First-principles data

Q: What does DFT-PBEsol give for monoclinic Y6Sb5S (C2/m, #12) (lattice parameters set to Y6As5S values)?
A: The electronic density of states near the Fermi level (within about 0.4 eV) is 0.216 states/eV per atom.

Q: What does DFT (r2SCAN) give for D019 Fe3Ga (P63/mmc, #194) (under biaxial strain of -1.5% in the (0001) plane)?
A: The electronic density of states near the Fermi level (within about 0.2 eV) is 0.458 states/eV per atom, the spin polarization ratio near the Fermi energy is -37.63 % and the largest on-site spin moment is 2.485 Bohr magnetons.
Experiment gives unstrained Fe3Ga (Fm-3m) an ordered moment of 2.5 μB (for Fe).

Q: What does MACE-MPA-0 (machine-learned potential) give for tetragonal SbSeO (I4/mmm, #139)?
A: The min. optical phonon freq. at Γ (imag. as negative) is -66.63 cm-1.

Q: What does DFT (LDA) give for MoPtSe2Te2 (P-3m1) (remark: doubtful: it relaxed to a cell whose proportions differ from the given one's by over 8%)?
A: The volume is 21.5 Å3/atom.

Task: estimate the MACE-MPA-0 (machine-learned potential) result for TiBi2AlO6 (R3).
Answer: G_VRH 42.61 GPa, isotropic Young's modulus in the Voigt–Reuss–Hill (VRH) scheme 113.7 GPa, elastic stiffness c11 210.4 GPa, elastic stiffness c12 121.5 GPa, elastic stiffness c13 63.30 GPa and elastic stiffness c33 148.2 GPa

Task: estimate the BEEF-vdW result for orthorhombic Mg3RuPd2InPb2 (Amm2, #38).
Answer: electronic density of states near the Fermi level (within about 0.2 eV) 0.499 states/eV per atom

Task: estimate the DFT (r2SCAN) result for rhombohedral Ba2TlNbO6 (R-3, #148) (-0.8% [0001] uniaxial strain).
Answer: calculated Eg (direct) 2.849 eV

Q: What does DFT (r2SCAN) give for monoclinic C10H8I2N2Pt (C2/c, #15) (remark: doubtful)?
A: The directionally averaged hole effective mass (harmonic mean) is 3.073 m_0.

Q: What does B1WC give for orthorhombic ordered Ba0.5Sr0.25Ca0.25S (Imma, #74) (remark: doubtful: it includes the strain energy of another functional's geometry)?
A: The energy relative to the ordered P2/m structure is 0.089 meV/atom.

Task: estimate the hybrid DFT (HSE06) result for orthorhombic VCr (Imma, #74).
Answer: ΔEf 0.39 eV atom⁻¹

Q: What does SCAN+rVV10 give for Pb2FeTaO6 (Pmm2) (remark: not the ground state)?
A: The ΔEf is -2.05 eV atom⁻¹.

Q: What does DFT (r2SCAN) give for rhombohedral Cd5Zn2Se2Te5 (R3m, #160)?
A: The volume is 31.5 Å3/atom.

Q: What does DFT-PBEsol give for cubic CsBaH3 (Pm-3m, #221)?
A: The elastic stiffness c44 is 6.54 GPa, the ν (Hill average) is 0.258, the longitudinal wave speed cL in a polycrystal is 2.994 km/s, the aggregate shear-wave velocity VS is 1.711 km/s and the elastic Debye temperature θD is 188.9 K.

Task: estimate the r2SCAN+rVV10 result for cubic ZnPtSn (F-43m, #216).
Answer: ΔEf -0.51 eV atom⁻¹

Q: What does SevenNet-0 (machine-learned potential) give for rhombohedral CaMg2As2O8 (R-3, #148)?
A: The elastic stiffness c44 is 26.72 GPa, the ν (Hill average) is 0.288, the longitudinal wave speed cL in a polycrystal is 5.247 km/s, the aggregate shear-wave velocity VS is 2.862 km/s and the elastic Debye temperature θD is 413.1 K.

Q: What does DFT (LDA) give for cubic TaPd7 (Fm-3m, #225)?
A: The electronic density of states near the Fermi level (within about 0.2 eV) is 0.822 states/eV per atom.